Computed values

r2SCAN gives cubic RuNbTa2 (space group Fm-3m, no. 225) a G of 95 GPa and an E of 252 GPa.
r²SCAN+rVV10 predicts that K2Cd(N3)4 (space group C2/m) has a total magnetic moment per atom of 0.00 μ_B/atom.
HSE06+D3 predicts that CaZn2As2 (space group P-3m1) has an atomic volume of 19.9 Å³ per atom. As measured, CaZn2As2 (P-3m1) has a volume of 21.03 Å³/atom (diffraction).
r²SCAN0 gives Ca16MnZr15O48 (space group P-1) a formation energy of -3.57 eV/atom.
r2SCAN predicts that rhombohedral Sc2LiO (10-14) (space group R-3m, no. 166) has an E_vac − EF of 3.12 eV.
r2SCAN predicts that AlB2-type chromium diboride (spin-unpolarized) has a formation energy of -0.22 eV/atom. Experimentally, CrB2 (P6/mmm) has a formation enthalpy of -119.4 kJ/mol (298 K, solute-solvent drop calorimetry).
r²SCAN+U gives thortveitite-type magnesium diarsenate an elongation of the Wulff polyhedron of 1.384, a flatness of the minimum-surface-energy crystal shape of 1.29, a percentage of total facet area from the dominant form in the equilibrium morphology of 57 %, an area-averaged γ of the equilibrium crystal shape (ECS) of 0.75 J/m^2, an energy of formation for a particle 5 nanometres in size of -2.066 eV/atom and a sphericity of the Wulff shape of 0.87.
r2SCAN predicts that tetragonal ScCuBa2O4 (space group P4/mmm, no. 123) (element: O, face: (1 0 1)) has a surface oxygen vacancy formation energy of 4.35 eV.
r2SCAN predicts that the Cu interstitial in monoclinic yttrium cyanamide (space group C2/m, no. 12) (remark: in a cell of 22 atoms, may include the filling of a band) has a binding energy of a single interstitial Cu atom of -2.35 eV.
r2SCAN predicts that Sr2Co2O5 (space group Cc) has an atomic volume of 13.3 Å³ per atom. In experiments on Sr2Co2O5 (Ima2), the volume is 13.36 Å³/atom (diffraction).
r2SCAN predicts that zinc-blende ZnS (space group F-43m) has a total magnetic moment per atom of 0.00 μ_B/atom.
HSEsol gives monoclinic Bi11Sc12O48P (space group C2, no. 5) a total magnetic moment per atom of 0.00 μ_B/atom.
r²SCANh gives orthorhombic Zr2HfN4 (space group Cmcm, no. 63) a theoretical energy gap of 0.79 eV.
r²SCAN+rVV10 predicts that CaAl2Si2-type Cd2BaAs2 (space group P-3m1, no. 164) has a formation energy of -0.80 eV/atom.
r2SCAN predicts that orthorhombic NiPr3 (space group Pnma, no. 62) has a compression modulus of 41 GPa.
r2SCAN predicts that tetragonal NbSe4 (110) (space group P4/mcc, no. 124) has a γ_surf of 0.03 J/m^2.
LDA predicts that the O interstitial in hexagonal Al3Zr3C5 (space group P63/mmc, no. 194) has a volume change on inserting one O atom of 8.2 Å³ and a M_tot(host cell + one O atom) − M_tot(host cell) of 0.00 μ_B.
r2SCAN predicts that hexagonal Pd18Ge9F (space group P-6, no. 174) (spin-unpolarized) has an atomic volume of 15.0 Å³ per atom.
r²SCAN+rVV10 predicts that CsAg3Te2 (space group C2/m) has a theoretical energy gap of 0.68 eV.
r2SCAN gives cubic PuGe3 (space group Pm-3m, no. 221) a minimum site-exchange energy of two unlike atoms of 3.30 eV.
r²SCAN+rVV10 predicts that monoclinic CoTi4N2 (101) (space group C2/m, no. 12) has an E_vac − EF of 3.41 eV.
optB86b-vdW gives rhombohedral thorium nitride chloride (space group R-3m, no. 166) a total magnetic moment per atom of 0.00 μ_B/atom.
r2SCAN gives the (110) surface of Ti3PdZn2 (space group P4mm) an E_vac − EF of 4.33 eV.
r2SCAN predicts that monoclinic Zr5Se8 (space group Cm, no. 8) has a theoretical energy gap of 0.00 eV.